HLE16 gives Sc4InAlN6 (Pmm2) a computed largest spacing between adjacent energy levels near the Fermi level of 0.968 eV and a computed HOMO-LUMO energy gap ΔE_HL of 0.968 eV.
GGA-PBEsol gives Ta replacing La (site 1 of 2) in alpha-La₂W₂O₉ (substitution level 1/4) a computed largest spacing between adjacent energy levels near the Fermi level of 2.930 eV and a computed HOMO-LUMO energy gap ΔE_HL of 0.158 eV.
Measurements on undoped Bi2Se3 (tetradymite type, R-3m) find a band gap of 0.28 eV. HSE gives a neutral Se interstitial in Bi2Se3 (R-3c) (30-atom cell) a computed largest spacing between adjacent energy levels near the Fermi level of 1.147 eV and a computed HOMO-LUMO energy gap ΔE_HL of 1.147 eV.
Experimentally, undoped CdSnAs2 (I-42d) has a band gap of 0.26 eV. HSE gives Zr replacing Sn in chalcopyrite cadmium tin arsenide (substitution level 1/8) a computed largest spacing between adjacent energy levels near the Fermi level of 0.676 eV and a computed HOMO-LUMO energy gap ΔE_HL of 0.676 eV.